{"formula": "Ba₂Bi", "sg": "I4/mmm", "case": "(110) face", "xc": "PBE", "surface energy [J/m2]": 0.40}
{"formula": "Au₂Al", "sg": "Fm3̄m", "case": "(331) face", "xc": "r2SCAN+rVV10", "surface energy [J/m2]": 1.12}
{"formula": "LiGaGeO₄", "sg": "P4₁22", "xc": "HSE06", "calculated band gap [eV]": 4.84}
{"formula": "cation-initiated AlGaPAs-on-SiGe₃ heterostructure containing As–Zn atom pairs, with the substrate under −1.2% strain", "xc": "PBEsol", "size of the barrier's strain [%]": 0.241}
{"formula": "CsIr₂AsP", "sg": "I4mm", "xc": "PBE", "volume [Å³/atom]": 23.8}
{"formula": "Mg2SiO4", "sg": "Fd-3m", "xc": "r2SCAN", "density [g/cm³]": 3.57, "energy above competing phases [meV/atom]": 55, "cohesive energy [eV/atom]": 5.80, "experimental value": "density = 3.563 g/cm³ (ringwoodite, anhydrous)"}
{"formula": "yttrium tungstate", "sg": "R32", "xc": "r2SCAN", "density [g/cm³]": 4.16, "energy above competing phases [meV/atom]": 34, "cohesive energy [eV/atom]": 6.73, "experimental value": "Y2W3O12 (Pbcn): density = 4.4 g/cm³"}
{"formula": "NaAg₂TaTe₄", "sg": "I4̄2m", "xc": "r2SCAN+rVV10", "net moment [μB/atom]": 0.00}
{"formula": "lithium aluminum disulfide", "sg": "P1", "xc": "DD-RSH-CAM", "calculated band gap [eV]": 5.21}
{"formula": "fourfold vacancy in ZrO2 at Δμ(O) = −1 eV", "xc": "VASP (PBEsol, Makov-Payne)", "relaxation energy of the first electron [eV]": 0.976, "optical depth of the first electron [eV]": 2.40, "correlation energy U [eV]": 0.334, "binding energy [eV]": 0.000}
{"formula": "lithium antimony hexafluoride", "sg": "R3̄", "xc": "PET-OMat, on slabs that it relaxed and DFT didn't", "mean surface energy of the equilibrium shape, from slabs that a learned potential alone relaxed [J/m²]": 0.12, "share of the equilibrium shape on its main form of face, from slabs that a learned potential alone relaxed [%]": 100, "flatness of the equilibrium shape, from slabs that a learned potential alone relaxed": 1, "elongation of the equilibrium shape, from slabs that a learned potential alone relaxed": 1.09, "sphericity of the equilibrium shape, from slabs that a learned potential alone relaxed": 0.80}
{"formula": "β-BaZn2As2", "sg": "I4/mmm", "xc": "r2SCAN+rVV10", "energy of formation [eV/atom]": -0.82}
{"formula": "CaCoSi", "sg": "P4/nmm", "xc": "r2SCAN", "density [g/cm³]": 3.86, "energy above competing phases [meV/atom]": 8, "cohesive energy [eV/atom]": 4.30, "states at Fermi level [per eV per atom]": 0.43}
{"formula": "alpha-tantalum oxide phosphate", "xc": "r2SCAN+rVV10", "volume [Å³/atom]": 11.6, "experimental value": "TaO(PO4) (P21/c): volume = 14.08 Å³/atom (diffraction)"}
{"formula": "BaPdZn", "sg": "P63/mmc", "xc": "r2SCAN", "volume [Å³/atom]": 26.5}
{"formula": "C-polar (111) surface of zinc-blende SiC with a mixed monolayer (⅓ CH₃, ⅔ N) under an applied strain of +2%", "xc": "HSE06", "ionisation potential [eV]": 5.58, "electron affinity [eV]": 3.48}
{"formula": "K₂Tl₁₀U₃O₁₅", "sg": "Cm", "xc": "HSE06", "calculated band gap [eV]": 2.81}
{"formula": "KAs₄O₆Cl", "sg": "Fmm2", "xc": "vdW-DF3-opt2", "volume [Å³/atom]": 22.0, "experimental value": "KAs4O6Cl (P6/mmm): volume = 17.68 Å³/atom (diffraction)"}
{"formula": "Pb₄Bi₃Te₉", "sg": "R3̄m", "case": "(0001) face", "xc": "r2SCAN", "surface energy [J/m2]": 0.07}
{"formula": "sodium tin tribromide", "sg": "R3̄", "xc": "DD-RSH-CAM with spin-orbit coupling", "calculated excess of the least direct gap over the band gap by DD-RSH-CAM [eV]": 0.12}
{"formula": "Al/Ge co-doped 4H-SiC (N_Al = 10^20.4 cm⁻³, N_Ge = 10^19.8 cm⁻³, T_growth = 2200 °C, anion share = 0.9)", "xc": "HSE06 defect energies in mass action", "log10 of the holes per cm³": 19.55, "supersaturation [eV]": 0.112}
{"formula": "potassium pentavanadate", "sg": "P31m", "xc": "HSE06", "calculated least direct gap [eV]": 3.61}
{"formula": "K₂NaAlO₃", "sg": "C2/m", "xc": "r2SCAN+U, at the ground state's structure", "estimated depth of Eu²⁺'s 5d level below the conduction band [eV]": 0.15}
{"formula": "Pt(111) (T = 350 °C, p = 100 Pa)", "xc": "RPBE", "lowest exchange energy with the second layer [eV]": 0.00, "barrier of OH + H [eV]": 0.24}